Compound & Symmetry & System & Theory & Remark & Calculated band gap [eV] & lab value \\
\hline
SnSi3 & No. 160 & -3% uniaxial deformation along [0001] & RPBE & - & 0.1 & - \\
2H β-gallium selenide & - & - & r²SCAN+D3(BJ)-ATM & - & 1.5 & band gap = 2.0 eV \\
cubic indium nitride & - & - & DFT-HSE06 & - & 0.5 & band gap = 0.61 eV (zincblende, direct) \\
trigonal GST-147 & - & - & HSE06@PBE & doubtful: the step to a band edge, which was taken from another method's bands, may not hold here & 0.2 & GeSb4Te7 (amorphous): optical gap = 0.5 eV (film, optical transmission) \\
Ta5N6 & No. 193 & +0.5% uniaxial deformation along [11-20] & DFT-PBE & - & 0.0 & - \\
Ca3PH3 & No. 221 & - & DFT-r2SCAN & - & 2.7 & - \\
As2STe2 & No. 8 & lattice parameters set to Sb2STe2 values & rev-vdW-DF2 & doubtful: the gap is so narrow that the bands may be crossed or inverted & 0.1 & - \\
Pt6GeSi2 & No. 174 & ε_biax = +1.5% in the (0001) plane & DFT-PBEsol & - & 0.0 & - \\